PET-MAD-S 1.6 (machine-learned potential) run on Ag2Cu3Al2 (C2/m) finished: lowest optical phonon at the zone centre (negative if imaginary) = 86.77 cm⁻¹
DFT (PBEsol) run on rhombohedral SrSnO3 (R-3) finished: shear modulus (Hill average) = 47.04 GPa, Young's modulus (Hill average) = 124.6 GPa, elastic constant C11 = 212.6 GPa, elastic constant C12 = 115.7 GPa, elastic constant C13 = 71.03 GPa, elastic constant C33 = 154.9 GPa
r2SCAN meta-GGA run on cubic Ag3Pd (Pm-3m) finished: volume = 16.6 Å³ per atom
rev-vdW-DF2 run on tetragonal Ta2NbRu (P4/mmm), biaxially strained by -2.25% in the (100) plane (remark: without LO-TO splitting) finished: highest zone-center phonon = 266 cm⁻¹
DFT (PBEsol) run on rhombohedral Mg2Cd2ZnTe5 (R3m), [0001]–[1-100] shear strain: +1.12% finished: mean distance to the nearest neighbour = 2.741 Å, shortest distance from Mg to its first shell of neighbours = 2.769 Å, longest distance from Mg to its first shell of neighbours = 2.797 Å
r2SCAN meta-GGA run on tetragonal Ba2PdH4 (I4/mmm) finished: volume = 17.8 Å³ per atom
WC run on AuIn (P63/mmc) (remark: without LO-TO splitting) finished: highest zone-center phonon = 163 cm⁻¹
DFT (PBEsol) run on rhombohedral BaMgS2O8 (R-3), biaxially strained by -1.2% in the (10-10) plane finished: lowest optical phonon at the zone centre (negative if imaginary) = 96.37 cm⁻¹, mean electronic relative permittivity = 2.829, long-wavelength refractive index (mean over directions) = 1.682
optPBE-vdW run on rhombohedral Cs2H6GeO6 (R-3) finished: lowest optical phonon at the zone centre (negative if imaginary) = 59.14 cm⁻¹
SCAN+rVV10 run on Ti6PdCd (Pm-3) finished: volume = 16.5 Å³ per atom
r2SCAN+rVV10 run on cubic Zn4SiGeO8 (F-43m) finished: volume = 9.9 Å³ per atom
MACE-MPA-0 (machine-learned potential) run on C11b TaNi2 finished: volume = 13.4 Å³ per atom; vs experiment: volume = 13.11 Å³/atom (diffraction)
DFT (PBEsol) run on orthorhombic Sc2GaP (Cmcm), biaxially strained by +0.5% in the (001) plane finished: volume = 18.9 Å³ per atom
DFT-LDA run on tetragonal Cu3Ag (I4/mmm) (remark: doubtful: it includes the strain energy of another functional's geometry) finished: formation energy = 0.09 eV per atom
HSE06 hybrid DFT run on ZnIn2GeN4 (I-42m) finished: formation energy = -0.05 eV per atom
vdW-DF3-opt1 run on tetragonal BaMgSe2 (P4/mmm) finished: volume = 29.6 Å³ per atom
optB88-vdW run on tetragonal LaAg3Ga (I4mm) (remark: doubtful: it includes the strain energy of another functional's geometry) finished: formation energy = -0.25 eV per atom
DFT (PBEsol) run on hexagonal Ba2PdAuP2 (P-6m2) finished: elastic constant C44 = 31.84 GPa, Poisson's ratio (Hill average) = 0.291, longitudinal speed of sound in a polycrystal = 4.023 km/s, transverse speed of sound in a polycrystal = 2.183 km/s, elastic Debye temperature = 250.8 K
r2SCAN meta-GGA run on SrPbAlNbO6 (F-43m) (remark: doubtful: the cell and its end members may not have kept one structure) finished: energy of mixing from Sr2AlNbO6 and Pb2AlNbO6 in the Fm-3m structure = -0.433 meV/atom
AM05 run on Au2Sn (I4/mmm) finished: computed band gap = 0.00 eV
DFT (PBEsol) run on Mg2HgN2 (C2/m) finished: lowest optical phonon at the zone centre (negative if imaginary) = 53.54 cm⁻¹
HSE06 hybrid DFT run on IrRhAl4 (C2/m) finished: elastic Debye temperature = 532.4 K
DFT (PBEsol) run on rhombohedral In2PbI6 (R3) finished: computed band gap = 0.91 eV
optB88-vdW run on rutile GeO2, ε_biax = -2.25% in the (110) plane, all other strains zero finished: computed smallest direct gap = 1.181 eV; vs experiment: unstrained GeO2 (rutile, P42/mnm): optical gap = 5.35 eV (direct-allowed transition)
r2SCAN meta-GGA run on trigonal Ga5AlPSb5 (P3m1) finished: volume = 27.5 Å³ per atom
RPA@r2SCAN run on tetragonal TiMoN (P4/mmm) finished: formation energy = -0.87 eV per atom
PET-OMAD-S (machine-learned potential) run on trigonal Sn3Bi2Se6 (P-31m) finished: shear modulus (Hill average) = 18.93 GPa, Young's modulus (Hill average) = 49.11 GPa, elastic constant C11 = 54.69 GPa, elastic constant C12 = 28.60 GPa, elastic constant C13 = 30.65 GPa, elastic constant C33 = 81.18 GPa
rev-vdW-DF2 run on orthorhombic Cs4SnPbSb4 (I222) (remark: doubtful: the gap is so narrow that the bands may be inverted) finished: hole mass (harmonic mean over directions) = 0.690 m_e
DFT (PBEsol) run on CMo2 (P-3m1), -0.75% biaxial strain in the (10-10) plane finished: density of states within about 0.2 eV of the Fermi level = 0.462 states/eV per atom, mean Fermi velocity = 6.483 10⁵ m/s, energy relative to the unstrained cell = 2.549 meV/atom, mean in-plane stress, positive in tension = -4.474 GPa
PET-OMAD-S (machine-learned potential) run on tetragonal YIrAl4Si2 (P4/mmm) finished: lowest optical phonon at the zone centre (negative if imaginary) = 59.81 cm⁻¹
r2SCAN meta-GGA run on α-CaF2 finished: lattice constant a = 5.439 Å, density = 3.223 g/cm³, mean distance to the nearest neighbour = 2.355 Å, mean distance from F to its 4 nearest neighbours = 2.355 Å; vs experiment: a = 5.463 Å (fluorite), density = 3.2 g/cm³ (fluorite)
B1WC run on tetragonal RbNaMg2Sb2 (P4mm), same cell size and shape as RbNaMg2As2 finished: computed smallest direct gap = 1.934 eV